* R-niobium pentoxide, -3% strain applied along the [001] axis: BLYP (remark: without LO-TO splitting) highest phonon wavenumber at q = 0 (without LO–TO splitting) 784 cm-1; vs observed: unstrained Nb2O5 (N, C2/m): highest zone-centre phonon 995 cm⁻¹ (298 K)
* Cr7Ge (#200), ε_biax = -1% in the (001) plane: DFT-PBEsol (remark: without LO-TO splitting) highest phonon wavenumber at q = 0 (without LO–TO splitting) 341 cm-1
* AuCuCl6 (#148): PET-MAD-S 1.6 (machine-learned potential) (remark: without LO-TO splitting) highest phonon wavenumber at q = 0 (without LO–TO splitting) 297 cm-1
* Ta4Nb4NiPd3 (I4mm), at 3 GPa: DFT-PBEsol (remark: without LO-TO splitting) highest phonon wavenumber at q = 0 (without LO–TO splitting) 257 cm-1
* Be2Hg2STe3 (#25), ε_biax = -2% in the (001) plane: vdW-DF2 (remark: without LO-TO splitting) highest phonon wavenumber at q = 0 (without LO–TO splitting) 453 cm-1
* MgCdSSe (#123): DFT-PBEsol (remark: without LO-TO splitting) highest phonon wavenumber at q = 0 (without LO–TO splitting) 230 cm-1
* Hf3GeO8 (#215): DFT-PBEsol (remark: without LO-TO splitting) highest phonon wavenumber at q = 0 (without LO–TO splitting) 734 cm-1
* ZnYScAl (#216): hybrid DFT (HSE06) (remark: without LO-TO splitting) highest phonon wavenumber at q = 0 (without LO–TO splitting) 266 cm-1
* NbRuIrCo (#47): DFT-PBEsol (remark: without LO-TO splitting) highest phonon wavenumber at q = 0 (without LO–TO splitting) 214 cm-1
* CaIrO3-type magnesium metagermanate, +2.25% strain applied along the [010] axis: DFT (r2SCAN) (remark: without LO-TO splitting) highest phonon wavenumber at q = 0 (without LO–TO splitting) 752 cm-1; vs observed: unstrained MgGeO3 (R-3): highest zone-centre phonon 719 cm⁻¹ (powder, 293 K, Raman spectroscopy)
* La2TeS (R-3m): SevenNet-l3i5 (machine-learned potential) (remark: without LO-TO splitting) highest phonon wavenumber at q = 0 (without LO–TO splitting) 234 cm-1
* Zr2AlC (#194), using the Nb2AlC cell parameters: hybrid DFT (HSE06) (remark: without LO-TO splitting) highest phonon wavenumber at q = 0 (without LO–TO splitting) 690 cm-1